How well do first-principles methods describe hexagonal perovskite CsCdCl3?

### Band gap
| source | value | notes |
|---|---|---|
| DFT-HSE06 | 4.00 eV | calculated |
| r2SCAN+rVV10 | 3.28 eV | calculated |
| measured | 4.75 eV | optical gap, optical absorption |

### Volume
| source | value | notes |
|---|---|---|
| r2SCAN+rVV10 | 28.9 Å³/atom | calculated |
| measured | 29.21 Å³/atom | diffraction |

### Formation energy
| source | value | notes |
|---|---|---|
| r2SCAN+rVV10 | -1.864 eV/atom | calculated |
| measured | -873 kJ/mol, or -1.81 eV/atom | formation enthalpy, 6-layer polytype, powder, 298.1 K, solution calorimetry |

### Density
| source | value | notes |
|---|---|---|
| r2SCAN+rVV10 | 4.04 g/cm³ | calculated |
| measured | 3.96 g/cm³ | single crystal, measured density |